DFT results

r2SCAN predicts that Cu₃Sc₂AlO₆ (space group P6₃22, no. 182) has a bulk modulus of 161 GPa.
r2SCAN+rVV10 gives NaTi₃VO₃ (space group R3m, no. 160) a bulk modulus of 154 GPa.
r2SCAN predicts that Sc6V7C12 (space group R-3) has a bulk modulus of 218 GPa.
r2SCAN gives RuPtGa₃ (space group I4mm, no. 107) a bulk modulus of 182 GPa.
r2SCAN gives CoTe (space group R3m, no. 160) a bulk modulus of 58 GPa.
r2SCAN gives IrGe₂ (space group Fm3̄m, no. 225) a bulk modulus of 157 GPa.
r2SCAN+rVV10 gives CsMgBi (space group P4/nmm, no. 129) a bulk modulus of 20 GPa.
r2SCAN+U gives Ba₂NiPtO₆ (space group P3̄, no. 147) a bulk modulus of 84 GPa.
LDA predicts that Mg₂As₂O₇ (space group P2₁/c, no. 14) has a bulk modulus of 101 GPa.
r2SCAN predicts that ThNi (space group Cmcm, no. 63) has a bulk modulus of 83 GPa.
r2SCAN predicts that LiCu₆O₈ (space group P1̄, no. 2) has a bulk modulus of 92 GPa.
r2SCAN gives Ba₂ZnTeO₆ (space group Fm3̄m, no. 225) a bulk modulus of 133 GPa. When Ba2ZnTeO6 (12-layer polytype, R-3m) is measured, the bulk modulus is 108 GPa (powder, synchrotron X-ray diffraction in a diamond anvil cell with neon).
r2SCAN predicts that Li₄Mo₃S₅ (space group P1̄, no. 2) has a bulk modulus of 54 GPa.
r2SCAN+rVV10 predicts that CaAg₂MgF₆ (space group P2₁/c, no. 14) has a bulk modulus of 86 GPa.
PBEsol predicts that KLu₂Sc₃Ir₄Au₂ (space group P4/mmm, no. 123) has a bulk modulus of 105 GPa.
r2SCAN predicts that BaPtAl (space group P6̄m2, no. 187) has a bulk modulus of 58 GPa.